DFT results

Calculations on Si3Ge2Sn [P3m1] (-0.8% uniaxial strain along [0001]) with PBEsol+SOC yield a N(E) within ~0.2 eV of EF of 0.084 states/eV per atom.
Calculations on BaLa2ZnO5 [I4/mcm] with DFT-PBEsol yield an orientationally averaged electronic relative permittivity εr,∞ of 4.904, an isotropically averaged refractive index n(λ → ∞) of 2.215 and a birefringence (ne − no) of -0.029.
With DFT-HSE06, we obtain for Cd6ZnTe7 [R3m] a calculated minimum direct band gap of 1.522 eV.
Calculations on MgTiAuLi [F-43m] with DFT-PBEsol yield a calculated Eg of 0.56 eV.
With DFT-PBEsol, we obtain for MgCdZn5Se7 [R3m] a ΔEf of -0.72 eV per atom.
Calculations on MgTi2Sn [P4/mmm] with WC yield a ΔEf of -0.19 eV per atom.
Calculations on TaPtGa [F-43m] with DFT-PBEsol yield a GH of 75.57 GPa, a Hill-averaged Young's modulus of 200.8 GPa, a c11 of 262.6 GPa, a c12 of 161.5 GPa and a c44 of 98.96 GPa.
With B1WC, we obtain for Li2AgAuHfS4 [I222] a calculated minimum direct band gap of 2.882 eV.
Calculations on ZnMnSn [P4/nmm] (on the lattice of MgMnSn) with DFT-r2SCAN yield a lowest q = 0 optical phonon frequency ν_opt (minus sign if imaginary) of 64.21 cm^-1.
With DD-r²SCANH, we obtain for MgHg2Zn2Se5 [I-4m2] a calculated Eg of 1.28 eV.
With DFT-PBEsol, we obtain for PbIn2S2Te2 [R3m] a N(E) within ~0.2 eV of EF of 0.341 states/eV per atom.
Calculations on trigonal BaSi2 [P-3m1] (at 2 GPa) with DFT-r2SCAN yield an incompressibility of 64 GPa. When BaSi2 (Pnma) is measured, the bulk modulus is 27.94 GPa (powder, high-pressure X-ray diffraction).
With optPBE-vdW, we obtain for scheelite-type ScVO4 [I41/a] a volume per atom of 10.8 Å³ per atom. When ScVO4 (I41/amd) is measured, the volume is 11.72 Å³/atom (diffraction).
Calculations on Zn2OSe [I-42d] with DFT-PBEsol yield a volume per atom of 16.2 Å³ per atom.
With MACE-MPA-0 (machine-learned potential), we obtain for NaCaMgInBr6 [R3] a c44 of 10.88 GPa, a VRH Poisson's ratio of 0.308, a longitudinal sound velocity vl (polycrystalline) of 3.126 km s⁻¹, an isotropic aggregate VS of 1.646 km s⁻¹ and a θD from the mean sound velocity of 172.7 K.
Calculations on LaAu2Si2 [I4/mmm] with HSEsol yield a lowest q = 0 optical phonon frequency ν_opt (minus sign if imaginary) of 66.99 cm^-1.
Calculations on La3ZnCd2 [P4/mmm] (on the lattice of La3ZnIn2) with DFT-PBEsol yield a mean nearest-neighbor separation of 3.282 Å and an average nearest-neighbor distance at the 14-coordinate Cd site of 3.578 Å.
Calculations on ZnGa2GeN4 [I-42m] with TPSS yield a calculated minimum direct band gap of 1.652 eV. Experiment gives ZnGa2GeN4 (alloy, P63mc) a band gap of 3.02 eV.
Calculations on Cd3HgTe4 [R3m] (at 1 GPa) with DFT-HSE06 yield a lowest q = 0 optical phonon frequency ν_opt (minus sign if imaginary) of 21.06 cm^-1.
Calculations on BaPdBi2 [Cmcm] with DFT-HSE06 yield a volume per atom of 30.8 Å³ per atom.
Calculations on Cu3Sn [Pm-3m] with DFT (LDA) yield a volume per atom of 13.5 Å³ per atom. When Cu3Sn (Cmcm) is measured, the volume is 14.29 Å³/atom (293 K, diffraction).
Calculations on CrB-type scandium monosilicide (-1% uniaxial strain along [010]) with GAM yield a N(E) within ~0.2 eV of EF of 0.477 states/eV per atom, a ⟨vF⟩ of 4.902 10⁵ m/s, a ΔE vs. the undeformed cell of 1.753 meV per atom and a uniaxial stress (+ tensile, − compressive) of -3.015 GPa.
Calculations on Pb2GeSn [Pmm2] (at 1.5 GPa) with DFT-HSE06 yield a N(E) within ~0.2 eV of EF of 0.174 states/eV per atom.
Calculations on Lu3O4Br [P4/mmm] with DFT-PBEsol yield a lowest q = 0 optical phonon frequency ν_opt (minus sign if imaginary) of -47.39 cm^-1, an orientationally averaged electronic relative permittivity εr,∞ of 4.677, an isotropically averaged refractive index n(λ → ∞) of 2.163 and a birefringence (ne − no) of -0.202.